CuBC4N4 (copper(I) tetracyanoborate) (space group P-43m), -1.6% (001) biaxial strain / r2SCAN+D4 / ε(0): 3.3
Y2InSbO7 (space group Ama2), in the Y2InBiO7 lattice / r2SCAN / ε(0): 20.0
AuAlSe2 (space group R-3m) / r2SCAN / ε(0): 10.5
CaSn2Se3 (space group Immm) / PBEsol (remark: doubtful) / ε(0): 96.3
Cs3RbTlBr5 (space group P1) / PBEsol / ε(0): 8.4
Ca2PtSe (space group R-3m) / PBEsol (remark: doubtful) / ε(0): 17.7
Mg2TeO5 (space group Cmcm) / r2SCAN+D3(BJ)-ATM / ε(0): 9.4
HgMoO4 (mercury(II) molybdate) (space group C2/c) / r2SCAN+D3(BJ)-ATM / ε(0): 12.1
PbCdTe2 (space group Pmc21) / PBEsol / ε(0): 13.4
Ge2Al3GaO8 (space group P1) / PBEsol / ε(0): 9.0
LuF3 (lutetium fluoride) (space group P-3m1) / r2SCAN / ε(0): 10.2; vs expt.: LuF3 (Pnma): static permittivity = 9.093 (along a, 295 K, polarized infrared reflectance)
Au2AsPO8 (space group C2), +3.6% uniaxial strain along [010], other dimensions held / PBEsol / ε(0): 6.0
KBrCl2 (space group R-3m) / r2SCAN / ε(0): 12.4
Cu2InGaS4 (space group I-4), in the Cu2InGaSe4 lattice / r2SCAN / ε(0): 8.7
rhombohedral Al4C3 (space group R-3m), +3.38% shear strain between [1-100] and [0001] / PBEsol / ε(0): 17.5
BiInO2S (space group P4mm), on the lattice of BiGaO2S / PBEsol / ε(0): 22.5
Zn4InGaO7 (space group P63/mmc), -2.4% (11-20) biaxial strain / PBEsol (remark: doubtful) / ε(0): 11.1
MgCd3TeS3 (space group Cm) / PBEsol (remark: doubtful) / ε(0): 9.6
Cs4TlCl5 (space group I4), -2.4% uniaxial strain along [100] / r2SCAN / ε(0): 7.8
Rb2Zn2OSe2 (space group C2/m), ε_[100] = +2%, uniaxial / PBEsol / ε(0): 10.3
Mg2GeO4 (space group P-3m1), on the lattice of Mg2SiO4 / r2SCAN / ε(0): 7.3
MgCdZn2S4 (space group R3m), ε_[11-20] = -3.6%, uniaxial / r2SCAN / ε(0): 8.2
CdMg3ZnS2Te3 (space group Cm), -2.4% biaxial strain in the (001) plane / r2SCAN / ε(0): 8.4
SrO2 (space group Cmcm), +2% biaxial strain in the (001) plane / r2SCAN+D3(BJ) / ε(0): 6.6
BaCaBiF (space group P4/nmm) / PBEsol (remark: doubtful) / ε(0): 17.4
KYO2 (space group P63/mmc) / r2SCAN+D3(BJ)-ATM / ε(0): 12.5
Ag2TaPO6 (space group P-1) / PBEsol / ε(0): 13.4
Cs2LiAgThO4 (space group Cm) / PBEsol / ε(0): 13.6
CaGaAlSe2S2 (space group P21), (010) plane strained biaxially by +1.6%, remaining dimensions unchanged / r2SCAN / ε(0): 9.7
Cs2BiOF5 (space group I4mm), on the lattice of Cs2VOF5 / r2SCAN+D3(BJ)-ATM / ε(0): 4.9
SnGe4O9 (space group C2) / r2SCAN / ε(0): 19.4
Li2InAlSe4 (space group I-4) / r2SCAN / ε(0): 7.7